{"formula": "Cu2CoSnSe4 (copper cobalt tin selenide)", "sg": "Fmm2", "case": "under an applied pressure of 4.5 GPa", "xc": "r2SCAN", "net magnetization [μB per atom]": 0.0}
{"formula": "HfCrN2", "sg": "P-6m2", "xc": "HSE06", "net magnetization [μB per atom]": 0.5}
{"formula": "GdZnTl", "sg": "P63/mmc", "case": "+1.6% biaxial strain in the (0001) plane", "xc": "PBEsol", "net magnetization [μB per atom]": 2.5}
{"formula": "Co2NiIn intermetallic", "sg": "I4/mmm", "xc": "PBEsol", "net magnetization [μB per atom]": 0.8}
{"formula": "Sr4Fe4O11", "sg": "Cmmm", "case": "-1% uniaxial strain along [001]", "xc": "r2SCAN", "net magnetization [μB per atom]": 0.9}
{"formula": "CrNbS4", "sg": "Cmmm", "case": "-1% uniaxial strain along [001]", "xc": "PBEsol", "net magnetization [μB per atom]": 0.4}
{"formula": "K2NiGaF7 (potassium nickel gallium fluoride)", "sg": "Imma", "xc": "PBE+U", "net magnetization [μB per atom]": 0.0}
{"formula": "BaYMn2O5 (barium yttrium manganese oxide)", "sg": "P4/nmm", "xc": "PBE+U", "net magnetization [μB per atom]": 0.0, "expt.": "saturation moment per atom 0.1056 μB (powder, magnetization)"}